DFT results

| crystal | space group | system | method | remark | formation energy per atom [eV per atom] | observed |
|---|---|---|---|---|---|---|
| Ca3HfMn2O9 | P-3m1 | - | rSCAN | doubtful: it includes the strain energy of another functional's geometry | -2.95 | - |
| V3Ga | P6_3/mmc, no. 194 | - | DFT-PBEsol | - | -0.11 | - |
| SrBi2O4 | C2/m | - | r²SCAN+D3(BJ) | - | -1.92 | - |
| Mo2VTe4 | P-1, no. 2 | - | DFT-r2SCAN | doubtful | -0.27 | - |
| Nb7Sn | I4/mmm, no. 139 | - | DFT-PBEsol | - | -0.05 | - |
| MoSnO2 | P3m1 | - | RPA@r²SCAN | - | -1.19 | - |
| Pb2Zn2SSe3 | P3m1, no. 156 | - | DFT (LDA) | doubtful: it includes the strain energy of another functional's geometry | -0.40 | - |
| AgCu2AsTe3S | Cm, no. 8 | - | DFT-r2SCAN | - | -0.09 | - |
| BaLiBiTe3 | P2_1/m, no. 11 | - | DFT-r2SCAN | - | -1.10 | - |
| MgCd3TeSe3 | R3m, no. 160 | - | DFT-PBEsol | - | -0.65 | - |
| InScGe2O7 | C2, no. 5 | ordered, space group C2, 33% unlike pairs | DFT-HSE06 | - | -2.23 | - |
| P3Cl14Br | I4/m, no. 87 | - | AM05 | doubtful: it includes the strain energy of another functional's geometry | -0.63 | - |
| Ti3VAl2N2 | P-3m1, no. 164 | - | DFT-HSE06 | doubtful: it includes the strain energy of another functional's geometry | -1.18 | - |
| MgSnS2 | Pmm2, no. 25 | - | rSCAN | doubtful: it includes the strain energy of another functional's geometry | -0.96 | - |
| Ba4Ga3Si | Pmm2, no. 25 | - | DFT-r2SCAN | - | -0.46 | - |
| AlB2-type VB2 | P6/mmm | - | LAK | - | -0.75 | formation enthalpy = -212 kJ/mol (at 298 K, by solute-solvent drop calorimetry) |